Simulation summary

1. ordered Sc<sub>0.5</sub>Al<sub>0.5</sub>N (space group P2/m, No. 10), Cd-on-Al substitution (site 2 of 2), sublattice concentration 1/6: LDA calculated largest E<sub>g</sub> near the Fermi energy 0.828 eV, calculated E<sub>LUMO</sub> − E<sub>HOMO</sub> 0.000 eV
2. HfZrGe2O8 (space group Pm): HLE17 calculated largest E<sub>g</sub> near the Fermi energy 2.378 eV, calculated E<sub>LUMO</sub> − E<sub>HOMO</sub> 2.378 eV
3. Ga8N7P (space group Cm), neutral N vacancy (site 2 of 5), 32-atom cell: TASK calculated largest E<sub>g</sub> near the Fermi energy 0.730 eV, calculated E<sub>LUMO</sub> − E<sub>HOMO</sub> 0.000 eV
4. K2MoO2S2 (space group C2/c), neutral O vacancy, 28-atom cell: r2SCAN calculated largest E<sub>g</sub> near the Fermi energy 0.754 eV, calculated E<sub>LUMO</sub> − E<sub>HOMO</sub> 0.754 eV
5. ZrSe<sub>2</sub> (space group P6<sub>3</sub>mc, No. 186), Sb-on-Se substitution (site 2 of 2), sublattice concentration 1/16: CAM-B3LYP calculated largest E<sub>g</sub> near the Fermi energy 0.709 eV, calculated E<sub>LUMO</sub> − E<sub>HOMO</sub> 0.000 eV; vs expt.: undoped ZrSe2 (1T, P-3m1): band gap = 1.1 eV
6. Sc5GaN6 (space group C2/m), neutral Sc vacancy (site 1 of 3), 36-atom cell: revPBE0 calculated largest E<sub>g</sub> near the Fermi energy 1.514 eV, calculated E<sub>LUMO</sub> − E<sub>HOMO</sub> 0.000 eV, net spin magnetization integrated over the cell 1 Bohr magnetons, largest single-site spin moment (m<sub>max</sub>) 0.190 Bohr magnetons
7. SrPdF<sub>6</sub> (space group R-3, No. 148): LC-ωPBE calculated largest E<sub>g</sub> near the Fermi energy 10.27 eV, calculated E<sub>LUMO</sub> − E<sub>HOMO</sub> 10.27 eV
8. RbAuZnS<sub>2</sub> (space group C2/m, No. 12), Br-on-S substitution, sublattice concentration 1/12: TASK (remark: doubtful) calculated largest E<sub>g</sub> near the Fermi energy 0.987 eV
9. ordered Cd<sub>0.375</sub>Zn<sub>0.625</sub>Se<sub>0.5</sub>Te<sub>0.5</sub> (space group Cm, No. 8): r2SCAN calculated largest E<sub>g</sub> near the Fermi energy 0.499 eV, calculated E<sub>LUMO</sub> − E<sub>HOMO</sub> 0.499 eV
10. Na<sub>2</sub>LiTaS<sub>4</sub> (space group P-42m, No. 111): DD-r2SCANH calculated largest E<sub>g</sub> near the Fermi energy 6.061 eV, calculated E<sub>LUMO</sub> − E<sub>HOMO</sub> 6.061 eV
11. Sc<sub>2</sub>In<sub>3</sub>GaN<sub>6</sub> (space group C2/m, No. 12), neutral N vacancy (next to 1 Ga, 4 In and 1 Sc), cell size N<sub>atoms</sub> = 36: HSE06 calculated largest E<sub>g</sub> near the Fermi energy 1.038 eV, calculated E<sub>LUMO</sub> − E<sub>HOMO</sub> 0.000 eV
12. SiSe<sub>2</sub> (space group Ibam, No. 72): HSE06+D3 calculated largest E<sub>g</sub> near the Fermi energy 2.949 eV, calculated E<sub>LUMO</sub> − E<sub>HOMO</sub> 2.949 eV; vs expt.: SiSe2 (phase not stated): band gap = 2.4 eV
13. In<sub>2</sub>Sb<sub>4</sub>Se<sub>4</sub>Te<sub>5</sub>, 2D form: PBEsol calculated largest E<sub>g</sub> near the Fermi energy 0.350 eV, calculated E<sub>LUMO</sub> − E<sub>HOMO</sub> 0.350 eV
14. UGeO4 (space group I41/a), neutral Ge-on-U antisite, 24-atom cell: r2SCAN (remark: doubtful) calculated largest E<sub>g</sub> near the Fermi energy 0.879 eV
15. K<sub>2</sub>HN<sub>3</sub>C<sub>3</sub>O<sub>3</sub> (space group Cmcm, No. 63), neutral C vacancy (site 1 of 2), cell size N<sub>atoms</sub> = 24: TASK calculated largest E<sub>g</sub> near the Fermi energy 4.316 eV, calculated E<sub>LUMO</sub> − E<sub>HOMO</sub> 4.316 eV; vs expt.: undoped K2HN3C3O3 (Cmcm): optical gap = 4.94 eV (UV absorption cut-off edge)
16. cubic perovskite RbCaH<sub>3</sub>, Sr-on-Ca substitution, sublattice concentration 1/8: LAK calculated largest E<sub>g</sub> near the Fermi energy 3.776 eV, calculated E<sub>LUMO</sub> − E<sub>HOMO</sub> 3.776 eV
17. HgCoC4N4S4 (space group I-4), B substituting for C, 25% B: r2SCAN50 (remark: doubtful: the cell isn't fully relaxed) calculated largest E<sub>g</sub> near the Fermi energy 4.665 eV, calculated E<sub>LUMO</sub> − E<sub>HOMO</sub> 4.665 eV, net spin magnetization integrated over the cell 4 Bohr magnetons, largest single-site spin moment (m<sub>max</sub>) 2.726 Bohr magnetons
18. tetragonal ZrO<sub>2</sub>, Pb-on-Zr substitution, sublattice concentration 1/8: HSE06 calculated largest E<sub>g</sub> near the Fermi energy 4.339 eV, calculated E<sub>LUMO</sub> − E<sub>HOMO</sub> 4.339 eV; vs expt.: undoped ZrO2 (tetragonal, P42/nmc): band gap = 5.8 eV
19. anticotunnite Li<sub>2</sub>O, Re-on-Li substitution (3-fold site), 3.12% Re-doped: r2SCAN calculated largest E<sub>g</sub> near the Fermi energy 3.301 eV, calculated E<sub>LUMO</sub> − E<sub>HOMO</sub> 1.853 eV; vs expt.: undoped Li2O (Fm-3m): band gap = 8.0 eV
20. Hf<sub>2</sub>ZrS<sub>4</sub>Se<sub>2</sub> (space group P1, No. 1), Sc-on-Zr substitution, sublattice concentration 1/4: HSE06+D3(BJ) calculated largest E<sub>g</sub> near the Fermi energy 1.195 eV, calculated E<sub>LUMO</sub> − E<sub>HOMO</sub> 0.000 eV
21. Ca3Mn6S2I16 (space group Cm), middle pair: HSE06 calculated largest E<sub>g</sub> near the Fermi energy 2.516 eV, net spin magnetization integrated over the cell 28 Bohr magnetons, largest single-site spin moment (m<sub>max</sub>) 4.543 Bohr magnetons
22. Cs<sub>4</sub>Au<sub>2</sub>AsBi (space group Amm2, No. 38), Sn-on-Bi substitution, sublattice concentration 1/4: LC-ωPBE calculated largest E<sub>g</sub> near the Fermi energy 5.344 eV, calculated E<sub>LUMO</sub> − E<sub>HOMO</sub> 5.344 eV, net spin magnetization integrated over the cell 1 Bohr magnetons, largest single-site spin moment (m<sub>max</sub>) 0.265 Bohr magnetons
23. Cd<sub>3</sub>In<sub>2</sub>GeO<sub>8</sub> (space group Cm, No. 8), neutral Cd antisite on the In site (6-fold site), cell size N<sub>atoms</sub> = 28: HSE06 calculated largest E<sub>g</sub> near the Fermi energy 1.182 eV, calculated E<sub>LUMO</sub> − E<sub>HOMO</sub> 0.162 eV, net spin magnetization integrated over the cell 1 Bohr magnetons, largest single-site spin moment (m<sub>max</sub>) 0.378 Bohr magnetons
24. KTlI2 (space group R-3m): r2SCAN+rVV10 calculated largest E<sub>g</sub> near the Fermi energy 3.362 eV, calculated E<sub>LUMO</sub> − E<sub>HOMO</sub> 3.362 eV